Computed values

Experiment gives Bi2Se3 (R-3m) a volume of 28.38 Å³/atom (diffraction).
Task: estimate the r2SCAN+rVV10 result for α-dibismuth triselenide.
Answer: volume 29.1 Å³ per atom

Task: estimate the r²SCAN result for NaH2Se(SeH) [P2_1].
Answer: formation energy -0.33 eV per atom

Q: What does r²SCAN give for Lu2ZrS [R-3m]?
A: The net magnetic moment is 0.00 μB per atom.

Task: estimate the r2SCAN+rVV10 result for Rb2TlAgBr6 [P2_1/c].
Answer: formation energy -1.17 eV per atom

Q: What does r²SCAN give for magnesium dithiocyanate [C2/m] (remark: without LO-TO splitting)?
A: The highest zone-center phonon frequency is 2190 cm⁻¹.

Measurements on CuAlO2 (R-3m) find a density of 5.104 g/cm³ (rhombohedral, X-ray).
Task: estimate the r2SCAN+rVV10 result for delafossite copper aluminum dioxide [R-3m].
Answer: density 5.18 g/cm³, energy above competing phases -20 meV/atom and cohesive energy 5.72 eV/atom

Q: What does r2SCAN+rVV10 give for PbBi2Se4 [Pnma]?
A: The net magnetic moment is 0.00 μB per atom.

Task: estimate the r²SCAN result for SrBiAlO4 [Cm].
Answer: largest coupling of a longitudinal thickness vibration 30.5 %, largest longitudinal piezoelectric stress coefficient 4.83 C/m², largest transverse coefficient e31,f of a clamped film 11.26 C/m², largest harvesting figure e31,f²/ε 125.0 GPa, hydrostatic piezoelectric coefficient 20.4 pC/N and largest coupling of a shear thickness vibration 83.2 %

When TlFe2S3 (picotpaulite) is measured, the density is 5.2 g/cm³ (calculated from X-ray cell).
Task: estimate the r2SCAN+rVV10 result for TlFe2S3 [Cmcm] (non-spin-polarized).
Answer: density 5.88 g/cm³, cohesive energy 3.89 eV/atom and states at Fermi level 0.477 per eV per atom

Q: What does r²SCAN give for Ag2Sr3O4Cl2 [I4/mmm]?
A: The width of the clear window above the lowest plasmon is 0.00 eV, the width of the hyperbolic range of photon energy is 1.17 eV, the chroma C* is 11, the lightness L* is 37, the redness a* is 8 and the yellowness b* is -8.

Q: What does rev-vdW-DF2 give for GeMoAsTe2 [P-3m1]?
A: The calculated least direct gap is 0.87 eV.

Q: What does r²SCAN give for V3BN [Cmcm]?
A: The energy above competing phases is 26 meV/atom and the states at Fermi level is 0.48 per eV per atom.

Q: What does Boltzmann transport at a constant relaxation time (r2SCAN's bands fitted to HSE06's, with spin-orbit coupling) give for Cs2KAu3Sb2 [R-3m] (temperature: 600, bands: hse06, doping: 20)?
A: The Seebeck coefficient with 10²⁰ electrons per cm³ at 600 K from the bands alone is -171 μV/K, the conductivity mass with 10²⁰ electrons per cm³ at 600 K is 0.73 mₑ, the complexity factor with 10²⁰ electrons per cm³ at 600 K is 1.2, the peak power factor with electrons at 600 K for 10 fs is 26.7 μW/(cm K²), the peak power factor with electrons at 600 K for 10 fs along the best axis is 46.8 μW/(cm K²) and the ratio of the best axis's peak power factor with electrons at 600 K to the worst axis's at that doping is 2.5.

Task: estimate the r2SCAN+rVV10 result for Th2Te4O11Cl2 [P-1].
Answer: lowest optical vibration at Γ 40 cm⁻¹, highest vibration at Γ, with the longitudinal shift 885 cm⁻¹ and least principal static permittivity 9.04

Task: estimate the GGA-PBEsol result for K2Lu3Zn6Ge4 [P-3m1].
Answer: formation energy -0.38 eV per atom

Experiment gives LuSi2 (P6/mmm) a volume of 16.31 Å³/atom (diffraction).
Task: estimate the r²SCAN result for AlB2-type lutetium disilicide.
Answer: volume 17.9 Å³ per atom